First-principles data

r²SCAN+rVV10 predicts that NiW4Mo3S14 (No. 146) has a K0 of 79 GPa.
r²SCAN+rVV10 predicts that Mg27Te16Se7S4 (F-43m) has a K0 of 58 GPa.
r²SCAN+rVV10 predicts that zinc-blende BeSe (No. 216) has a K0 of 82 GPa. When it is measured, the bulk modulus is 92.2 GPa (zinc blende (B3), powder, 300 K).
r²SCAN+rVV10 gives K12Cd5BeTe11 (No. 1) a K0 of 16 GPa.
DFT (r2SCAN) gives Pt3Te8 (No. 164) a K0 of 45 GPa.
DFT (r2SCAN) predicts that DyTm3O6 (No. 206) has a K0 of 164 GPa.
r²SCAN+U+rVV10 predicts that FeReO5 (C2/c) has a K0 of 29 GPa.
DFT (r2SCAN) gives PrPd3Be2 (No. 62) a K0 of 116 GPa.
r²SCAN+rVV10 predicts that LaBiSe (No. 129) has a K0 of 65 GPa.
r²SCAN+rVV10 gives Ba4PdSe3 (No. 187) a K0 of 38 GPa.
DFT (r2SCAN) predicts that Ag2Pt2O7 (No. 227) has a K0 of 183 GPa.
DFT (r2SCAN) gives Ca5Sb3 (No. 193) a K0 of 39 GPa.
DFT (r2SCAN) gives PdGa5Al3O14 (No. 146) a K0 of 176 GPa.
DFT (r2SCAN) predicts that Ni4B3 (No. 62) has a K0 of 277 GPa.
DFT (r2SCAN) predicts that Pd2TiIn (Fm-3m) has a K0 of 157 GPa.
r²SCAN+rVV10 gives La7Ni4Sb3Te6 (P31m) a K0 of 41 GPa.
DFT (PBEsol) gives Rh2InGe2 (No. 164) a K0 of 142 GPa.
r²SCAN+rVV10 gives Y2AlO4Cl (Pbcm) a K0 of 124 GPa.
DFT (r2SCAN) gives ordered K0.5Na0.5LaVO4 (No. 99) a K0 of 83 GPa.
DFT (r2SCAN) gives Ni8Cu3Ga4Sn2Ge2 (P1) a K0 of 146 GPa.
DFT (r2SCAN) predicts that Au7Al16As (No. 225) has a K0 of 113 GPa.
DFT (r2SCAN) predicts that Ba3C11O2 (No. 12) has a K0 of 82 GPa.
r²SCAN+rVV10 gives NiPtTe2 (No. 160) a K0 of 64 GPa.
DFT (r2SCAN) gives Ti2W3N5 (No. 12) a K0 of 315 GPa.
DFT (r2SCAN) gives HfMo8Al (C2/m) a K0 of 228 GPa.
r²SCAN+U gives Rb2V3O8 (No. 100) a K0 of 39 GPa.
DFT (r2SCAN) gives TaMnAl (Cmcm) a K0 of 147 GPa.
r²SCAN+rVV10 predicts that Heusler Fe2VGa has a K0 of 163 GPa.
DFT (r2SCAN) gives La5Si4 (Pnma) a K0 of 56 GPa.
r²SCAN+U+rVV10 predicts that TlFe(CO3)(SeO3) (No. 148) has a K0 of 51 GPa.
r²SCAN+rVV10 predicts that K2Ag3Cd (No. 194) has a K0 of 37 GPa.
DFT (r2SCAN) gives CaLaInSnO6 (No. 7) a K0 of 161 GPa.